Computed values

According to PBE+D3(BJ), ordered MoTe₀.₅S₁.₅ [Cm] has a volume per atom of 19.0 Å³ per atom. At the rVV10 level, VNi3Te8 [C2/m] shows a volume per atom of 25.1 Å³ per atom. According to GFN1-xTB (tight binding), SnSi₅Ge₅C [Cm] has a volume per atom of 21.4 Å³ per atom. At the DFT (LDA) level, β-MoSi₂ [P6₂22] shows a volume per atom of 13.1 Å³ per atom. Experiment gives MoSi2 (I4/mmm) a volume of 13.42 Å³/atom (diffraction). According to DFT-PBE, Li₂Mg₄GaAg [P4/mmm] has a volume per atom of 18.6 Å³ per atom. According to PBE+D3, ordered AlP₀.₂₅Sb₀.₇₅ [Cm] has a volume per atom of 27.1 Å³ per atom. At the MACE-MPA-0 (machine-learned potential) level, wurtzite ZnO [P6₃mc] shows a volume per atom of 12.4 Å³ per atom. Experiment gives it a volume of 11.90 Å³/atom (293 K, diffraction). According to DFT-PBE, B₆N₃Sb₂P [P31m] has a volume per atom of 10.9 Å³ per atom. At the MACE-MPA-0 (machine-learned potential) level, K2HgO2 [I4/mmm] shows a volume per atom of 22.7 Å³ per atom. Experiment gives it a volume of 21.47 Å³/atom (diffraction). At the DFT-PBEsol level, Cd₃Se₂S [Cmc2₁] shows a volume per atom of 27.0 Å³ per atom. At the DFT-PBE level, ScGaAlN₃ [Imm2] shows a volume per atom of 10.0 Å³ per atom. According to DFT-PBE, TaNbN [P4/nmm] has a volume per atom of 13.2 Å³ per atom.